With PBE0@PBE, we obtain for the (11-20) surface of AlH3 [R-3c] (4.5 Å film) a valence band maximum below the vacuum level of 7.46 eV.

Calculations on the (11-20) face of SiSn [No. 156] (6.4-Å-thick slab passivated with hydrogen) with DFT-PBE yield a valence band maximum below the vacuum level of 4.78 eV.

With rSCAN, we obtain for the (1 0 0) face of GeSi<sub>3</sub> [No. 42] (11.7-Å-thick slab passivated with hydrogen) a valence band maximum below the vacuum level of 4.73 eV.

With DFT-r2SCAN, we obtain for the (1 1 0) face of chalcopyrite copper indium diselenide [No. 122] (8.2-Å-thick slab) a valence band maximum below the vacuum level of 5.17 eV. Experimentally, CuInSe2 (I-42d) has an ionisation energy of 5.65 eV (single crystal, (011) face, photoelectron spectroscopy).

With DFT (LDA), we obtain for a nanosheet of antimony sulfide [No. 12] (number of layers: 1) a valence band maximum below the vacuum level of 6.29 eV.

Calculations on the (1 0 0) face of tetragonal strontium nickel tungstate (11.2-Å-thick slab) with DFT-HSE06 (remark: not the ground state) yield a valence band maximum below the vacuum level of 6.28 eV.

With DFT-r2SCAN, we obtain for the (0001) surface of SnO2 [P3121] (8.3 Å film) a valence band maximum below the vacuum level of 7.71 eV. Measurements on SnO2 (rutile, P42/mnm) find an ionisation energy of 8.5 eV.

With optB86b-vdW, we obtain for the (11-20) face of AsGa<sub>2</sub>N [No. 156] (7.1-Å-thick slab) a valence band maximum below the vacuum level of 5.09 eV.

Calculations on a nanosheet of Ga<sub>3</sub>SSe<sub>2</sub> with HSE06@PBE yield a valence band maximum below the vacuum level of 6.42 eV.

With HSEsol, we obtain for the (0 1 0) face of Sb<sub>2</sub>Se<sub>5</sub>Sn<sub>2</sub> [No. 8] (5.9-Å-thick slab) a valence band maximum below the vacuum level of 5.37 eV.

With revTPSS, we obtain for the (1 1 0) face of chalcopyrite lithium indium selenide (6.3-Å-thick slab) a valence band maximum below the vacuum level of 5.82 eV.

Calculations on the (1 1 0) face of zinc-blende iron mononitride (5.9-Å-thick slab) with DFT (LDA) (remark: doubtful) yield a valence band maximum below the vacuum level of 5.43 eV.

With vdW-DF-cx, we obtain for a nanosheet of Sb<sub>2</sub>SeTe<sub>2</sub> [No. 160] (2 layers thick) (remark: doubtful) a valence band maximum below the vacuum level of 5.37 eV.

Calculations on the (0 1 0) face of α-tin monosulfide [No. 62] (6.0-Å-thick slab) with DFT-HSE06 yield a valence band maximum below the vacuum level of 5.51 eV. In the lab, SnS (Pnma) shows an ionisation energy of 4.71 eV (single crystal, 300 K, XPS).

With rev-vdW-DF2, we obtain for a nanosheet of Ge<sub>2</sub>SSe [No. 26] (4 layers thick) (remark: doubtful) a valence band maximum below the vacuum level of 4.91 eV. Measurements on Ge2SSe (alloy, Pnma) find an ionisation energy of 5.6 eV (XPS).

Calculations on the (0 1 0) face of γ-tellurium dioxide [No. 19] (10.2-Å-thick slab) with HSE06@PBE yield a valence band maximum below the vacuum level of 6.70 eV.